Calculated properties

Compound	Space group	System	Functional	Remark	Result	expt.
TiMoSe4	Pmma	-	DFT-LDA	-	near-Fermi-level density of states (DOS, window half-width ≈ 0.4 eV) 0.619 states/eV per atom	-
MoNbS₈W₂	P3m1	(0001) biaxial strain, ε = -3%	r2SCAN meta-GGA	-	near-Fermi-level density of states (DOS, window half-width ≈ 0.4 eV) 0.185 states/eV per atom	-
Ge₅Na	P4̄2₁m	+2% strain along [110], no Poisson relaxation	r2SCAN meta-GGA	-	near-Fermi-level density of states (DOS, window half-width ≈ 0.4 eV) 0.187 states/eV per atom; σ (uniaxial, tension positive) 2.677 GPa	-
Sc	Fm-3m	-	r2SCAN meta-GGA	-	near-Fermi-level density of states (DOS, window half-width ≈ 0.4 eV) 1.791 states/eV per atom; arithmetic mean of the Voigt and Reuss shear moduli 17.93 GPa; Hill-averaged Young's modulus 48.28 GPa; E − E_hcp 59.62 meV/atom; Poisson's ratio ν_H in the Hill approximation 0.346; longitudinal wave velocity of the polycrystalline aggregate 5.062 km s⁻¹	Sc (P63/mmc): shear modulus = 28.8 GPa (296 K, low reliability), Poisson's ratio = 0.279 (polycrystal, 295 K), longitudinal speed of sound = 5.57 km/s (polycrystal, transducer transit time); Sc (α, hcp, P63/mmc): Young's modulus = 75.2 GPa (300 K)
Ag₆AuIn₄Ni	Cm	(010) biaxial strain, ε = +2%	r2SCAN meta-GGA	-	near-Fermi-level density of states (DOS, window half-width ≈ 0.4 eV) 0.346 states/eV per atom; strain energy per atom 4.797 meV/atom; ⟨σ_∥⟩ (tension positive) 2.055 GPa	-
WO2	P21/c	-	DFT (PBE)	-	near-Fermi-level density of states (DOS, window half-width ≈ 0.4 eV) 0.203 states/eV per atom	-
CoFe₃Ni₄Pt₄	Pmm2	under uniaxial strain of +1% in the [100] direction	DFT (PBE)	-	near-Fermi-level density of states (DOS, window half-width ≈ 0.4 eV) 0.936 states/eV per atom; spin polarization near the Fermi level -53.16 %; highest spin magnetic moment among all atomic sites 3.084 μ_B; strain energy per atom 0.699 meV/atom; σ (uniaxial, tension positive) 1.688 GPa	-
Co3Ni5Si8	Pm	-2% uniaxial strain along [001]	LAK	-	near-Fermi-level density of states (DOS, window half-width ≈ 0.4 eV) 0.278 states/eV per atom	-
C₆HfNbW₄	P3m1	lattice fixed to that of HfTa₄NbC₆	WC	-	near-Fermi-level density of states (DOS, window half-width ≈ 0.4 eV) 0.447 states/eV per atom	-
Co₂MoSi₂V	Pmn2₁	under biaxial strain of +1.5% in the (001) plane, other dimensions fixed	DFT (PBEsol)	-	near-Fermi-level density of states (DOS, window half-width ≈ 0.4 eV) 0.774 states/eV per atom; ⟨σ_∥⟩ (tension positive) 7.815 GPa	-
S₈TiVW₂	Pmm2	-	rSCAN	-	near-Fermi-level density of states (DOS, window half-width ≈ 0.4 eV) 0.428 states/eV per atom	-
AsGa₂I	P3m1	lattice fixed to that of Ga₂PI	rVV10	doubtful	near-Fermi-level density of states (DOS, window half-width ≈ 0.4 eV) 0.216 states/eV per atom	-
AuCu3O8	Amm2	at 8 GPa	PBEsol+D3(BJ)	-	near-Fermi-level density of states (DOS, window half-width ≈ 0.4 eV) 0.567 states/eV per atom	-
CsOs2O6	Fd-3m	-	WC	-	near-Fermi-level density of states (DOS, window half-width ≈ 0.4 eV) 0.612 states/eV per atom	-
Al₄AsGa₄N₇	Pm	+1.6% strain along [100], no Poisson relaxation	DFT (PBE)	-	near-Fermi-level density of states (DOS, window half-width ≈ 0.4 eV) 0.054 states/eV per atom; strain energy per atom 2.685 meV/atom; σ (uniaxial, tension positive) 4.447 GPa	-
Hf₂N₇Ti₅	Immm	under biaxial strain of -3.6% in the (001) plane, other dimensions fixed	DFT (PBEsol)	-	near-Fermi-level density of states (DOS, window half-width ≈ 0.4 eV) 0.351 states/eV per atom; strain energy per atom 62.48 meV/atom; ⟨σ_∥⟩ (tension positive) -30.11 GPa	-